Simulation summary

Ge5SnN8 (Pm); DFT-HSE06; calculated bandgap energy: 2.72 eV
SrEu3O4 (Pm-3m), at the lattice parameters of BaEu3O4; PBEsol+U; highest spin magnetic moment among all atomic sites: 6.734 Bohr magnetons
HfZr2NbO8 (R-3m), under 7.5 GPa; PET-OMat-S (machine-learned potential); V/N: 10.7 Å3/atom
ZrTaC2 (Fd-3m); DFT-PBEsol; V/N: 11.7 Å3/atom
lanthanum aluminate (LaAlO3) (P3m1); DFT-PBEsol; calculated bandgap energy: 1.33 eV; vs experiment: LaAlO3 (R-3c): band gap = 5.6 eV (single crystal, optical measurement)
ordered In0.75Ga0.25P (I-43m); PW91; DOS within ~0.2 eV of EF: 0.349 states/eV per atom
ordered W0.5Mo0.5VO5, two-dimensional crystal; DFT-PBE; magnetic moment per atom: 0.14 Bohr magnetons per atom
ordered Ca0.5Ba0.5HfO3 (Amm2); HSE06@PBE; calculated bandgap energy: 5.56 eV
Mg2Cd2ZnHgTe6 (C2), biaxially strained by +1% in the (100) plane; DFT-r2SCAN; V/N: 33.8 Å3/atom
Ba2HfRuO6 (Fm-3m); DFT-HSE06; calculated bandgap energy: 0.00 eV
MoO3 (Pna21), +1.5% shear strain between [001] and [010]; DFT (LDA) (remark: doubtful); hole effective mass mh* harmonically averaged over directions: 3.374 m_0
AgCoSnO4 (Imma); PBE+U; lattice constant a: 5.930 Å; lattice constant b: 6.580 Å; cell parameter along the c axis: 8.779 Å
ZnO (P42/mnm); PBE+D3(BJ); E_form: -1.39 eV atom⁻¹; vs experiment: ZnO (P63mc): formation enthalpy = -348.28 kJ/mol (298.15 K)
ScBiO3 (R3c); PW91 (remark: doubtful); hole effective mass mh* harmonically averaged over directions: 2.207 m_0
Ta2MoCo9 (R-3m), +1.6% uniaxial strain along [0001], other dimensions held; DFT-PBEsol; DOS within ~0.4 eV of EF: 1.016 states/eV per atom; uniaxial stress σ (positive in tension): 8.020 GPa
HAlO2 (Pmmn); PBE0; calculated bandgap energy: 7.61 eV
TiNbGe2 (R-3m); DFT-PBE; E_form: -0.31 eV atom⁻¹
NbVCSi (R3m); DFT-r2SCAN; V/N: 12.9 Å3/atom
BaSrZr2O6 (Pmm2), -3% uniaxial strain along [001]; rigid-ion Morse (force field) (remark: doubtful); elastic strain energy: 16.91 meV per atom; uniaxial stress σ (positive in tension): -13.09 GPa
ordered Si0.5Ge0.5 (Imm2), biaxially strained by -1.5% in the (001) plane; PET-OMat-S (machine-learned potential); elastic strain energy: 4.456 meV per atom; mean in-plane stress (negative in compression): -2.069 GPa
HfZrS2Se2, sheet, +1.5% biaxial strain in its plane; PBE0@PBE; calculated direct band gap: 2.554 eV
ceria (CeO2) (Fm-3m); DFT-PBE; elastic tensor component C44: 44.79 GPa; Poisson's ratio νH in the Hill approximation: 0.330; vL (polycrystal): 6.111 km/s; aggregate shear-wave velocity VS: 3.078 km/s; Debye temperature from elastic wave velocities: 429.5 K; vs experiment: C44 = 60 GPa (fluorite, single crystal, 298 K), Poisson's ratio = 0.3 (fluorite), longitudinal speed of sound = 6.357 km/s (cubic fluorite, ceramic, ultrasonic time of flight in Paris-Edinburgh press), transverse speed of sound = 3.39 km/s (cubic fluorite, ceramic, ultrasonic time of flight in Paris-Edinburgh press), Debye temperature = 455 K (polycrystal, calorimetric, T^3 term of the heat capacity below 10 K)
nitratine (sodium nitrate), biaxially strained by -0.75% in the (11-20) plane; DFT-PBE (remark: doubtful); hole effective mass mh* harmonically averaged over directions: 7.037 m_0
ordered SnSi1.5Ge0.5C2 (R3m), biaxially strained by +1% in the (0001) plane; DFT-r2SCAN; calculated bandgap energy: 0.00 eV
SnBiGaSe4, two-dimensional crystal, at the lattice parameters of SnBiSbSe4; DFT-PBE (remark: doubtful); IP: 5.52 eV
ordered MoS0.5Se1.5 (P3m1), strained +4.5% in shear between [1-100] and [11-20]; PBE+D3(BJ) (remark: doubtful); effective mass of electrons: 0.57 m_0
MgBa2TeO6 (Fm-3m); DFT-PBEsol (remark: doubtful); hole effective mass mh* harmonically averaged over directions: 1.190 m_0
CsCl-type YZn, under 4 GPa; DFT-PBE; lattice constant a: 3.508 Å; ρ_calc: 5.933 g/cm³; nearest-neighbor distance averaged over all atoms: 3.038 Å; min. Zn–1NN distance: 3.038 Å; maximum distance from Zn to its first-shell neighbors: 3.038 Å; relative volume change: -5.731 %; vs experiment: YZn (β' (ordered beta-brass type), Pm-3m) at ambient pressure: a = 3.558 Å (single crystal, 4.2 K, X-ray diffraction)
Al2PBi (P3m1); PET-OMat-S (machine-learned potential); E_form: -0.13 eV atom⁻¹
2H-CuGaO2 (P63/mmc); PET-OMat-S (machine-learned potential); V/N: 11.4 Å3/atom; vs experiment: CuGaO2 (R-3m): volume = 11.32 Å³/atom (diffraction)
CdZn2S2Se (Imm2), at the lattice parameters of MgZn2S2Se; HSE06@PBE; calculated direct band gap: 2.336 eV
TiSn2 (I4/mcm); DFT-PBEsol; V/N: 21.5 Å3/atom